DFT results

Ba2Mn2O5 (P1) | r²SCAN | density 5.83 g/cm³ | cohesive energy 5.29 eV/atom
EuYBiAuO6 (P-1) | r²SCAN (remark: the magnetic order is undecided) | largest atomic moment 6.00 μB | magnetisation 0.48 T | size of the spin polarisation at Fermi level 67 % | lead of parallel spins over the best other order 0.0 meV per magnetic atom
Ac₂MoO₅ (Pnma, #62) | r²SCAN | largest atomic moment 0.89 μB | magnetisation 0.00 T | lead of parallel spins over the best other order -15 meV per magnetic atom
Li3NbO3 (Pmn21) | r²SCAN | energy of formation -2.27 eV/atom
MnFe₃Al₈ (C222, #21) | r²SCAN | largest atomic moment 2.74 μB | magnetisation 0.07 T | size of the spin polarisation at Fermi level 88 %
KZnSb (P6₃/mmc, #194) | r²SCAN+rVV10 | computed band gap 1.08 eV
Li2Mn3Rh2O10 (I41) | r²SCAN+U | density 5.11 g/cm³ | energy above competing phases 12 meV/atom
Mn₂NiAu (I4/mmm, #139) | r²SCAN | computed band gap 0.00 eV
Sr2MgGe2O7 (P-421m), (101) surface | r²SCAN | surface energy 0.99 J/m2
PoTeSe(0001) (P-3m1, #164) | r²SCAN+rVV10 | ionization energy 5.56 eV
FeB₄(101) (Pnnm, #58) | r²SCAN | work function 4.82 eV
Cu4FeTiO6 (C2/m) | r²SCAN+U | bulk modulus 118 GPa
Fe₃ReO₈ (C2, #5) | r²SCAN | density 6.16 g/cm³ | energy above competing phases 108 meV/atom | cohesive energy 5.27 eV/atom
BeAlON (P6₃mc, #186) | r²SCAN | energy of formation -2.16 eV/atom
Ni₃TeO₆ (R3, #146) | r²SCAN+U | largest atomic moment 1.70 μB | magnetisation 0.00 T | lead of parallel spins over the best other order -11 meV per magnetic atom; vs lab value: ordered moment 1.93 μB (for Ni, 1.5 K, neutron powder diffraction)
Co₆B (P4/mbm, #127) | r²SCAN | largest atomic moment 2.01 μB | magnetisation 1.68 T | size of the spin polarisation at Fermi level 54 % | lead of parallel spins over the best other order 12 meV per magnetic atom
AgFeS₂ (Pna2₁, #33) | r²SCAN | shear modulus 16 GPa | Young's modulus 44 GPa
Zn2GeN2 (Pc) | r²SCAN | density 6.24 g/cm³ | energy above competing phases 52 meV/atom | cohesive energy 3.50 eV/atom | states at Fermi level 0.04 per eV per atom
AgAu₂AsS₄ (I-42m, #121) | r²SCAN | computed band gap 0.00 eV
Bi₄O₅S (C2/c, #15) | r²SCAN+rVV10 | energy of formation -1.18 eV/atom
SrCaFeNbO₆ (C2/c, #15) | r²SCAN | net moment 0.00 μB/atom
Al₃Si (P4/mmm, #123) | r²SCAN | energy of formation 0.23 eV/atom
CoInGaO4 (R3m) | r²SCAN+U | net moment 0.00 μB/atom
Mn2FeF6 (P42/mnm) | r²SCAN | shear modulus 30 GPa | Young's modulus 82 GPa